DFT results

At the r²SCAN level, KAsF4 in C2 (+0.75% biaxial strain in the (001) plane) (remark: doubtful: two programs disagree under PBEsol) shows a lattice constant a of 7.893 angstrom and a minimum first-shell distance around As of 1.762 angstrom.

At the PBEsol level, Pb7S3Se4 in R3m shows a lattice constant a of 4.254 angstrom, a c lattice constant of 72.92 angstrom, a crystallographic density Dx of 8.120 g cm⁻³ and an average nearest-neighbor distance ⟨dNN⟩ of 2.996 angstrom.

As measured, unstrained MoIr3 (P63/mmc) has a = 5.487, c = 4.385 Å (polycrystal, X-ray powder diffraction). According to r²SCAN, D019 MoIr3 (-1.2% biaxial strain in the (11-20) plane) has a lattice constant a of 5.466 angstrom, a c lattice constant of 4.334 angstrom, a crystallographic density Dx of 19.72 g cm⁻³, an average nearest-neighbor distance ⟨dNN⟩ of 2.679 angstrom, a minimum first-shell distance around Mo of 2.680 angstrom and a longest Mo bond length in the first coordination shell of 2.775 angstrom.

At the r²SCAN level, K2NaCaF6 in Fm-3m (at 6 GPa) shows a lattice constant a of 8.408 angstrom, a crystallographic density Dx of 2.853 g cm⁻³, an average nearest-neighbor distance ⟨dNN⟩ of 2.258 angstrom and an average distance from the K site to its 12 nearest neighbors of 2.973 angstrom.

According to r²SCAN, InGa3P3As in R3m has a lattice constant a of 3.962 angstrom, a c lattice constant of 39.17 angstrom, a crystallographic density Dx of 4.602 g cm⁻³ and an average nearest-neighbor distance ⟨dNN⟩ of 2.406 angstrom.

Experiment gives MnCN2 (R-3m) a = 3.358, c = 14.347 Å (293 K, X-ray diffraction). According to r²SCAN, manganese(II) carbodiimide in R-3m has a lattice constant a of 3.324 angstrom, a c lattice constant of 14.28 angstrom, a crystallographic density Dx of 3.463 g cm⁻³ and an average nearest-neighbor distance ⟨dNN⟩ of 1.481 angstrom.

Experimentally, NbO (cubic, Pm-3m) at ambient pressure has a density of 7.3 g/cm³ (theoretical density). Experimentally, NbO (vacancy-ordered rocksalt (NbO), Pm-3m) at ambient pressure has a = 4.21 Å. According to r²SCAN, NbO in Pm-3m (at 5 GPa) has a lattice constant a of 4.191 angstrom, a crystallographic density Dx of 7.368 g cm⁻³, an average nearest-neighbor distance ⟨dNN⟩ of 2.096 angstrom, a minimum first-shell distance around O of 2.096 angstrom, a longest O bond length in the first coordination shell of 2.096 angstrom and a volume change of -1.829 %.

According to rVV10, FeC2N2S2 in P-1 has a lattice constant a of 5.588 angstrom, a crystallographic density Dx of 2.611 g cm⁻³ and an average nearest-neighbor distance ⟨dNN⟩ of 1.417 angstrom.

At the r²SCAN level, NbCrCo in Imma (at 6 GPa) shows a lattice constant a of 4.630 angstrom, a b-axis lattice constant of 4.878 angstrom, a c lattice constant of 6.763 angstrom, a crystallographic density Dx of 8.863 g cm⁻³, an average nearest-neighbor distance ⟨dNN⟩ of 2.481 angstrom and a minimum first-shell distance around Cr of 2.315 angstrom.

According to r²SCAN, Li2Mg2TlGaO6 in C2 has a lattice constant a of 5.245 angstrom, a b-axis lattice constant of 9.128 angstrom, a c lattice constant of 5.216 angstrom, a crystallographic density Dx of 6.050 g cm⁻³, an average nearest-neighbor distance ⟨dNN⟩ of 2.053 angstrom and a lattice parameter β (conventional cell) of 108.0 deg.

At the PBEsol level, CaMgTl2Cl6 in R-3 shows a lattice constant a of 7.276 angstrom, a c lattice constant of 17.21 angstrom, a crystallographic density Dx of 4.330 g cm⁻³, an average nearest-neighbor distance ⟨dNN⟩ of 2.646 angstrom and a Cl–neighbour distance averaged over the 2 closest atoms of 2.589 angstrom.

According to HSE06+D3, Mg2Al2Te4Se in P-3m1 (-0.5% uniaxial strain along [1-100]) has a lattice constant a of 4.116 angstrom, a c lattice constant of 17.30 angstrom, a crystallographic density Dx of 4.513 g cm⁻³, an average nearest-neighbor distance ⟨dNN⟩ of 2.646 angstrom, a minimum first-shell distance around Se of 2.821 angstrom and a longest Se bond length in the first coordination shell of 2.833 angstrom.

According to r²SCAN, Pd5ZnP in P4/mmm has a lattice constant a of 3.890 angstrom, a c lattice constant of 6.810 angstrom, a crystallographic density Dx of 10.13 g cm⁻³ and an average nearest-neighbor distance ⟨dNN⟩ of 2.503 angstrom.

At the r²SCAN level, Rb2TeO4 in I4/mmm shows a lattice constant a of 4.008 angstrom, a c lattice constant of 14.07 angstrom, a crystallographic density Dx of 5.328 g cm⁻³ and an average nearest-neighbor distance ⟨dNN⟩ of 2.184 angstrom.

According to HSE06, MgCd3Hg2S6 in P3m1 has a lattice constant a of 4.155 angstrom, a c lattice constant of 20.22 angstrom, a crystallographic density Dx of 5.246 g cm⁻³, an average nearest-neighbor distance ⟨dNN⟩ of 2.527 angstrom, a minimum first-shell distance around Mg of 2.455 angstrom and a longest Mg bond length in the first coordination shell of 2.497 angstrom.

According to r²SCAN, MgCdZnTe3 in Cm has a lattice constant a of 7.786 angstrom, a b-axis lattice constant of 4.498 angstrom, a c lattice constant of 11.44 angstrom, a crystallographic density Dx of 4.980 g cm⁻³, an average nearest-neighbor distance ⟨dNN⟩ of 2.736 angstrom and a Te–neighbour distance averaged over the 4 closest atoms of 2.765 angstrom.

At the r²SCAN level, NbAu4 in I4/m shows a lattice constant a of 6.409 angstrom, a c lattice constant of 4.237 angstrom, a crystallographic density Dx of 16.81 g cm⁻³, an average nearest-neighbor distance ⟨dNN⟩ of 2.844 angstrom, a minimum first-shell distance around Au of 2.843 angstrom and a longest Au bond length in the first coordination shell of 2.970 angstrom.

According to r²SCAN, PtNi2Co3 in P4/mmm has a lattice constant a of 2.547 angstrom, a c lattice constant of 10.79 angstrom, a crystallographic density Dx of 11.61 g cm⁻³ and an average nearest-neighbor distance ⟨dNN⟩ of 2.501 angstrom.

According to r²SCAN, LaAuInGa2 in C2 has a lattice constant a of 6.260 angstrom, a b-axis lattice constant of 11.25 angstrom, a c lattice constant of 4.391 angstrom, a crystallographic density Dx of 8.853 g cm⁻³, an average nearest-neighbor distance ⟨dNN⟩ of 2.723 angstrom and an Au–neighbour distance averaged over the 5 closest atoms of 2.638 angstrom.

According to r²SCAN, GaAlNAs in P222_1 (-2% biaxial strain in the (010) plane) has a lattice constant a of 4.929 angstrom, a b-axis lattice constant of 5.151 angstrom, a c lattice constant of 4.963 angstrom, a crystallographic density Dx of 4.892 g cm⁻³, an average nearest-neighbor distance ⟨dNN⟩ of 2.083 angstrom and a minimum first-shell distance around Ga of 2.075 angstrom.

As measured, unstrained LiNbO3 (R3c) has a density of 4.64 g/cm³ (298 K). As measured, unstrained LiNbO3 (trigonal, R3c) has a = 5.148 Å (single crystal). According to r²SCAN, ferroelectric LN in R3c (+2.4% uniaxial strain along [0001]) has a lattice constant a of 5.107 angstrom, a c lattice constant of 14.22 angstrom, a crystallographic density Dx of 4.586 g cm⁻³, an average nearest-neighbor distance ⟨dNN⟩ of 1.911 angstrom, a minimum first-shell distance around O of 1.875 angstrom and a longest O bond length in the first coordination shell of 2.245 angstrom.

At the HSE06 level, Ga4PAs2Sb in I-4 (-1% uniaxial strain along [110]) shows a lattice constant a of 5.715 angstrom, a c lattice constant of 11.52 angstrom, a crystallographic density Dx of 5.134 g cm⁻³, an average nearest-neighbor distance ⟨dNN⟩ of 2.438 angstrom, a minimum first-shell distance around As of 2.448 angstrom and a longest As bond length in the first coordination shell of 2.490 angstrom.

According to r²SCAN, IrTaO4 in I4_1md has a lattice constant a of 6.756 angstrom, a c lattice constant of 5.970 angstrom, a crystallographic density Dx of 10.66 g cm⁻³ and an average nearest-neighbor distance ⟨dNN⟩ of 1.970 angstrom.

According to r²SCAN, InAu2Sb in R-3m has a lattice constant a of 4.182 angstrom, a c lattice constant of 18.13 angstrom, a crystallographic density Dx of 11.44 g cm⁻³ and an average nearest-neighbor distance ⟨dNN⟩ of 2.848 angstrom.

At the r²SCAN level, Nb4Ni4SiGe3 in I4mm (+0.75% uniaxial strain along [110]) shows a lattice constant a of 5.108 angstrom, a c lattice constant of 12.96 angstrom, a crystallographic density Dx of 8.371 g cm⁻³, an average nearest-neighbor distance ⟨dNN⟩ of 2.435 angstrom, a minimum first-shell distance around Ge of 2.355 angstrom and a longest Ge bond length in the first coordination shell of 2.696 angstrom.

At the r²SCAN level, InAl3N2As2 in Cm shows a lattice constant a of 13.38 angstrom, a b-axis lattice constant of 3.566 angstrom, a c lattice constant of 6.350 angstrom, a crystallographic density Dx of 4.613 g cm⁻³, an average nearest-neighbor distance ⟨dNN⟩ of 2.126 angstrom and a lattice parameter β (conventional cell) of 117.4 deg.

According to HSE06, Ba4Au2AsP in P2/m has a lattice constant a of 8.285 angstrom, a b-axis lattice constant of 4.757 angstrom, a c lattice constant of 8.241 angstrom, a crystallographic density Dx of 5.685 g cm⁻³, an average nearest-neighbor distance ⟨dNN⟩ of 3.288 angstrom and a lattice parameter β (conventional cell) of 109.4 deg.

According to r²SCAN, InAl4P3Sb2 in R3m has a lattice constant a of 4.128 angstrom, a c lattice constant of 50.67 angstrom, a crystallographic density Dx of 3.725 g cm⁻³ and an average nearest-neighbor distance ⟨dNN⟩ of 2.442 angstrom.

According to r²SCAN, Al4NAs3 in Amm2 has a lattice constant a of 3.783 angstrom, a b-axis lattice constant of 7.604 angstrom, a c lattice constant of 10.66 angstrom, a crystallographic density Dx of 3.754 g cm⁻³, an average nearest-neighbor distance ⟨dNN⟩ of 2.188 angstrom and a minimum first-shell distance around As of 2.351 angstrom.

At the r²SCAN+D3(BJ) level, SrCdAsI in R-3m (+1% biaxial strain in the (0001) plane) shows a lattice constant a of 4.553 angstrom, a c lattice constant of 43.67 angstrom, a crystallographic density Dx of 5.106 g cm⁻³, an average nearest-neighbor distance ⟨dNN⟩ of 2.993 angstrom, a minimum first-shell distance around Cd of 2.761 angstrom and a longest Cd bond length in the first coordination shell of 2.797 angstrom.

According to r²SCAN, HfSn2 in Cmcm (-2.25% biaxial strain in the (001) plane) has a lattice constant a of 4.038 angstrom, a b-axis lattice constant of 15.35 angstrom, a c lattice constant of 4.293 angstrom, a crystallographic density Dx of 10.38 g cm⁻³, an average nearest-neighbor distance ⟨dNN⟩ of 2.969 angstrom and a minimum first-shell distance around Sn of 2.947 angstrom.

According to r²SCAN, Sc2BiSbO8 in Cmmm has a lattice constant a of 6.675 angstrom, a b-axis lattice constant of 6.933 angstrom, a c lattice constant of 6.444 angstrom, a crystallographic density Dx of 6.110 g cm⁻³ and an average nearest-neighbor distance ⟨dNN⟩ of 2.023 angstrom.